Calculated properties

At the r2SCAN+rVV10 level, Rb2InTe2 (P21/c) shows a mean atomic volume of 44.1 Å^3/atom.
According to r2SCAN+rVV10, KAu4Ga4 (P42/nmc) has a mean atomic volume of 20.3 Å^3/atom.
At the rev-vdW-DF2 level, AsSe2 (P21) shows a mean atomic volume of 24.7 Å^3/atom.
At the r2SCAN+rVV10 level, CdIn2GeAs4 (I-4) shows a mean atomic volume of 26.5 Å^3/atom.
At the r2SCAN level, Sc3TlN (Pm-3m) shows a mean atomic volume of 17.6 Å^3/atom.
At the r2SCAN level, CaGeTe2 (R-3m) shows a mean atomic volume of 29.9 Å^3/atom.
According to r2SCAN, In2IrO6 (P42/mnm) has a mean atomic volume of 12.3 Å^3/atom.
At the r2SCAN level, LiCrGeO4 (P4122) shows a mean atomic volume of 9.8 Å^3/atom.
According to r2SCAN, CaMn2Ge2 (I4/mmm) has a mean atomic volume of 18.9 Å^3/atom. As measured, CaMn2Ge2 (I4/mmm) has a volume of 18.92 Å³/atom (diffraction).
According to r2SCAN, CaHgO2 (R-3m) has a mean atomic volume of 17.2 Å^3/atom.
At the r2SCAN+rVV10 level, Cd5OS4 (Cmc21) shows a mean atomic volume of 22.8 Å^3/atom.
At the r2SCAN+rVV10 level, Sc3InS6 (C2/c) shows a mean atomic volume of 21.6 Å^3/atom.
According to r2SCAN, half-Heusler LiZnAs has a mean atomic volume of 17.2 Å^3/atom.
At the r2SCAN+rVV10 level, Cu2In2SeS3 (C2) shows a mean atomic volume of 21.7 Å^3/atom.
At the HSE06 level, Ga3AlP4 (P-43m) shows a mean atomic volume of 20.4 Å^3/atom.
According to HSE06, Tl6WO12 (R-3) has a mean atomic volume of 13.5 Å^3/atom.
At the HSE06 level, MgBeGe2As4 (I-42m) shows a mean atomic volume of 22.0 Å^3/atom.
According to r2SCAN+rVV10, Pd6SnBi2 (I4mm) has a mean atomic volume of 19.0 Å^3/atom.
At the r2SCAN level, Ga8BiAs7 (F-43m) shows a mean atomic volume of 23.8 Å^3/atom.
At the r2SCAN level, Sr4Ga3Ge (Amm2) shows a mean atomic volume of 30.5 Å^3/atom.
According to r2SCAN+rVV10, Cd4Te3S (Pmn21) has a mean atomic volume of 32.0 Å^3/atom.
At the HSE06 level, LaAuO2 (R-3m) shows a mean atomic volume of 19.3 Å^3/atom.
According to r2SCAN, Y3InO6 (Cmc21) has a mean atomic volume of 13.8 Å^3/atom.
At the PBEsol level, LaGa2 (P6/mmm) shows a mean atomic volume of 23.1 Å^3/atom. As measured, it has a volume of 23.71 Å³/atom (diffraction).
According to HSE06, GeCl (R-3m) has a mean atomic volume of 31.0 Å^3/atom.
At the r2SCAN level, Rh2VSn (I4/mmm) shows a mean atomic volume of 15.2 Å^3/atom. Measurements on it find a volume of 15.04 Å³/atom (diffraction).
According to r2SCAN, rhombohedral double perovskite La2NiMnO6 has a mean atomic volume of 11.6 Å^3/atom.
At the r2SCAN level, Sc6Pd5 (Immm) shows a mean atomic volume of 19.1 Å^3/atom.
At the r2SCAN level, Zn3Hf2O7 (Cmc21) shows a mean atomic volume of 11.3 Å^3/atom.
According to r2SCAN+rVV10, Pr2MoB2O9 (P-1) has a mean atomic volume of 12.7 Å^3/atom. Experimentally, it has a volume of 12.74 Å³/atom (291 K, diffraction).
At the r2SCAN level, Pr2NiSn6 (Amm2) shows a mean atomic volume of 26.1 Å^3/atom.
At the r2SCAN0 level, MgTi2O2(PO4)2 (P21/c) shows a mean atomic volume of 11.4 Å^3/atom.